Simulation summary

Ba<sub>2</sub>Y<sub>2</sub>O<sub>5</sub> (space group C2/m, no. 12), -3% [100] uniaxial strain by BEEF-vdW → elastic strain energy 5.697 meV atom⁻¹, uniaxial stress (+ tensile, − compressive) -3.338 GPa
MgLaSc2Pt2 (space group C2/m) by HSE06 hybrid DFT → calculated E<sub>gap</sub> 0.0 eV
MgTiN<sub>2</sub> (space group R-3m, no. 166) by B1WC → mean atomic volume 10 A^3/atom
MgAg<sub>2</sub>Zn (space group P4/mmm, no. 123) by r2SCAN meta-GGA → mean atomic volume 17 A^3/atom [experiment: MgAg2Zn (Fm-3m): volume = 16.78 Å³/atom (diffraction)]
Rb2K2Sr3CaP4 (space group Fmm2) by GGA-PBEsol (remark: without LO-TO splitting) → maximum zone-center phonon frequency (no LO-TO splitting) 232 1/cm
V<sub>2</sub>AuC (space group R3m, no. 160) by PET-OMAD-S (machine-learned potential) → Voigt–Reuss–Hill shear modulus 75.18 GPa, isotropic Young's modulus in the Voigt–Reuss–Hill (VRH) scheme 200.2 GPa, C11 297.7 GPa, C12 138.0 GPa, C13 148.6 GPa, C33 313.2 GPa
TlCu<sub>2</sub>InCl<sub>6</sub> (space group R-3, no. 148), at a pressure of 4 GPa by evGW0@r2SCAN → calculated direct gap E<sub>g</sub>,dir 3.732 eV
Sn<sub>3</sub>Ge<sub>7</sub> (space group R3m, no. 160) by GFN1-xTB (tight binding) → frequency of the lowest Γ-point optical mode (negative values denote imaginary frequencies) 16.97 1/cm
CaPtAsN (space group P4/nmm) by r2SCAN meta-GGA → formation energy -0.6 eV/atom
TiVMoCu (space group F-43m, no. 216) by SG4 → C44 73.08 GPa, directionally averaged bare plasma frequency 4.196 eV, directionally averaged resistivity–mean free path product 8.010 10⁻¹⁶ Ω m², Poisson's ratio (Voigt–Reuss–Hill average) 0.361, aggregate compressional wave velocity V<sub>P</sub> 5.846 km s⁻¹, polycrystalline shear wave velocity 2.725 km s⁻¹
Ca<sub>3</sub>PbS<sub>4</sub> (space group P4/mmm, no. 123) by HSE06 hybrid DFT → calculated direct gap E<sub>g</sub>,dir 1.691 eV
NiAg<sub>5</sub> (space group Cmmm, no. 65), biaxially strained by +0.75% in the (001) plane by r2SCAN meta-GGA → density of states within about 0.2 eV of the Fermi energy 0.352 states/eV per atom, elastic strain energy 0.405 meV atom⁻¹, mean in-plane stress σ<sub>∥</sub> (positive = tensile) 0.525 GPa